Calculated properties

When LuVSe4 (I4_1/amd) is calculated with PET-OMAD-S+D3(BJ) (machine-learned potential), the volume is 25 Å³ per atom.
When Ge2Si (I4_1/amd) is calculated with DFT (LDA), the volume is 21 Å³ per atom.
We ran GFN1-xTB (tight binding) on graphite (carbon) (P6_3/mmc) ((0001)-plane biaxial strain: +2.4%) and found that its volume is 9 Å³ per atom. Experimentally, unstrained C (P63/mmc) has a volume of 8.82 Å³/atom (diffraction).
When zinc-blende CdTe (F-43m) (+2% biaxial strain in the (001) plane) is calculated with Stillinger-Weber (force field), the volume is 35 Å³ per atom. Measurements on unstrained CdTe (F-43m) find a volume of 34.01 Å³/atom (diffraction).
We ran PET-MAD-S 1.6 (machine-learned potential) on B1 yttrium monoselenide ((001)-plane biaxial strain: +2%) and found that its volume is 25 Å³ per atom. As measured, unstrained YSe (Fm-3m) has a volume of 23.19 Å³/atom (diffraction).
We ran PET-OMat-S (machine-learned potential) on NbMo2CN2 (P-6m2) and found that its volume is 11 Å³ per atom.
We ran PBE+D3 on rock-salt SrTe (Fm-3m) (at 1 GPa) and found that its volume is 36 Å³ per atom.
We ran DFT-PBEsol on Sr6SnPbO2 (Fm-3m) and found that its volume is 27 Å³ per atom.
We ran DFT-PBE on Hf2Pd (I4/mmm) ((001)-plane biaxial strain: -0.5%) and found that its volume is 20 Å³ per atom. In experiments on unstrained Hf2Pd (I4/mmm), the volume is 19.48 Å³/atom (diffraction).
We ran SevenNet-0 (machine-learned potential) on zincblende boron nitride and found that its volume is 6 Å³ per atom. Experimentally, BN (F-43m) has a volume of 5.91 Å³/atom (diffraction).
When A15 Ti3Ir (Pm-3n) is calculated with DFT (LDA), the volume is 15 Å³ per atom. In experiments on it, the volume is 15.71 Å³/atom (diffraction).
We ran DFT-PBEsol on SrPb3Te4 (Pm-3m) and found that its volume is 34 Å³ per atom.